Simulation summary

Task: estimate the r2SCAN result for SrCu6As2 (P4/mmm).
Answer: volume 16.0 Å³/atom

Q: What does r2SCAN give for ZnHgMg2S4 (Cm, #8) ((010)-plane biaxial strain: -3%)?
A: The volume is 21.9 Å³/atom.

Task: estimate the PBEsol result for Ni5Fe (C2/m, #12).
Answer: volume 10.5 Å³/atom

Task: estimate the PBEsol result for SiSe2 (C2/c).
Answer: volume 25.4 Å³/atom
In experiments on SiSe2 (Ibam), the volume is 28.25 Å³/atom (diffraction).

Q: What does PET-MAD-S 1.6 (machine-learned potential) give for Y4BiTe3 (Pmmm)?
A: The volume is 29.8 Å³/atom.

Task: estimate the HSE06+D3 result for Zr2Sn2S7Se (P3m1).
Answer: volume 23.7 Å³/atom

Task: estimate the PET-MAD-S 1.6+D3(BJ) (machine-learned potential) result for SnZnAg2STe3 (Cm, #8) ((001)-plane biaxial strain: +1%).
Answer: volume 29.3 Å³/atom

Q: What does PET-OMat-S (machine-learned potential) give for NiAg5In4 (C2/m) (-1.2% biaxial strain in the (001) plane)?
A: The volume is 21.1 Å³/atom.

Q: What does rVV10 give for C10H24Cu2N4O8 (P-1) (at 0.5 GPa) (remark: not the ground state)?
A: The volume is 8.2 Å³/atom.
As measured, C10H24Cu2N4O8 (P-1) at ambient pressure has a volume of 8.57 Å³/atom (123 K, diffraction).

Q: What does r2SCAN give for α-CTa2 (under an applied pressure of 2.5 GPa)?
A: The volume is 13.7 Å³/atom.
As measured, CTa2 (P-3m1) at ambient pressure has a volume of 13.77 Å³/atom (293 K, diffraction).

Task: estimate the r2SCAN result for CuInBaS3 (Cmcm, #63).
Answer: volume 22.2 Å³/atom

Q: What does PET-OMAD-S (machine-learned potential) give for AgLuS2 (I41md, #109)?
A: The volume is 20.1 Å³/atom.

Q: What does HSE06 give for dipotassium peroxide (KO) (Cmce, #64) (uniaxial strain ∥ [100]: -0.75%)?
A: The volume is 19.1 Å³/atom.
Experimentally, unstrained KO (Cmce) has a volume of 19.10 Å³/atom (diffraction).

Q: What does PBEsol give for NbTiGe2Si2 (C2, #5) (uniaxial strain ∥ [010]: -2.4%)?
A: The volume is 14.6 Å³/atom.

Q: What does PBEsol give for GaAu2Mg2 (Immm, #71) ((010)-plane biaxial strain: +2%)?
A: The volume is 19.0 Å³/atom.

Task: estimate the LDA result for BeHg2SeTe2 (P3m1, #156).
Answer: volume 27.6 Å³/atom

Task: estimate the PET-MAD-S 1.6 (machine-learned potential) result for lead monosulfide (PbS) (R3m, #160).
Answer: volume 32.1 Å³/atom
In experiments on PbS (Fm-3m), the volume is 25.86 Å³/atom (120 K, diffraction).

Task: estimate the PBEsol result for Zn2IrMgO6 (R3, #146) (under an applied pressure of 5 GPa).
Answer: volume 10.2 Å³/atom

Task: estimate the MACE-MPA-0 (machine-learned potential) result for Nb3RuMo4 (P4/mmm).
Answer: volume 16.3 Å³/atom

Task: estimate the MACE-MPA-0 (machine-learned potential) result for Ni4Zr3Si3Ge (Imm2, #44).
Answer: volume 14.6 Å³/atom

Task: estimate the PBEsol result for Na3LaSe3 (R-3, #148).
Answer: volume 28.4 Å³/atom

Task: estimate the PBEsol result for Pt10NbTi (C2/m, #12).
Answer: volume 15.1 Å³/atom

Q: What does PBEsol give for Al8Ir (I4/mmm, #139) ((110)-plane biaxial strain: -2.25%)?
A: The volume is 14.9 Å³/atom.

Q: What does r2SCAN give for PdPt2Ni2Ru (P4/mmm, #123) (remark: doubtful)?
A: The volume is 13.5 Å³/atom.